Simulation summary

PET-MAD-S 1.6+D3(BJ) (machine-learned potential) gives wurtzite AlP (P63mc) an atomic volume of 20.3 Å³/atom.
DFT-LDA predicts that InAl2P2As (I-4m2) has an atomic volume of 22.2 Å³/atom.
WC predicts that AlB2-type titanium diboride (-4.5% (0001) biaxial strain) has an atomic volume of 7.9 Å³/atom. As measured, unstrained TiB2 (P6/mmm) has a volume of 8.55 Å³/atom (diffraction).
PET-OMAD-S (machine-learned potential) gives wurtzite GaN (P63mc) (-0.75% biaxial strain in the (0001) plane) an atomic volume of 11.3 Å³/atom. Experimentally, unstrained GaN (P63mc) has a volume of 11.52 Å³/atom (diffraction).
GGA-PBEsol predicts that zinc(II) oxide has an atomic volume of 11.8 Å³/atom. Experimentally, it has a volume of 11.90 Å³/atom (293 K, diffraction).
GGA-PBEsol gives KAgBr2 (P4/mmm) an atomic volume of 28.0 Å³/atom.
GGA-PBE gives GaBAs2 (P-4m2) (+2% biaxial strain in the (001) plane) an atomic volume of 19.0 Å³/atom.
PET-OMAD-S (machine-learned potential) gives A-type lanthana (under 8 GPa) (remark: doubtful: it relaxed to a cell whose proportions differ from the given one's by over 8%) an atomic volume of 14.8 Å³/atom. In the lab, La2O3 (Ia-3) at ambient pressure shows a volume of 18.62 Å³/atom (diffraction).
r²SCAN gives rock-salt SrS (Fm-3m) an atomic volume of 27.6 Å³/atom. In experiments on it, the volume is 27.26 Å³/atom (diffraction).
PET-OMAD-S (machine-learned potential) gives CdZnSeTe (P3m1) an atomic volume of 28.1 Å³/atom.
PET-OMAD-S (machine-learned potential) gives Ba2SrAl3Ge3H3 (R3) an atomic volume of 20.1 Å³/atom.
Stillinger-Weber (force field) gives hexagonal zinc telluride (P63mc) (-1.2% (0001) biaxial strain) an atomic volume of 28.0 Å³/atom. When unstrained ZnTe (P63mc) is measured, the volume is 27.59 Å³/atom (diffraction).
r²SCAN predicts that β-lithium aluminide (Fd-3m) (+1.5% [111] uniaxial strain) has an atomic volume of 16.2 Å³/atom.
DFT-LDA gives ordered Cs0.75Rb0.25Cl (Pm-3m) an atomic volume of 36.8 Å³/atom.
GGA-PBEsol gives sellaite (magnesium fluoride) (-1% [001] uniaxial strain) an atomic volume of 11.0 Å³/atom. When unstrained MgF2 (P42/mnm) is measured, the volume is 10.88 Å³/atom (diffraction).
rSCAN gives B2AsSb (R3m) (under 8 GPa) an atomic volume of 14.9 Å³/atom.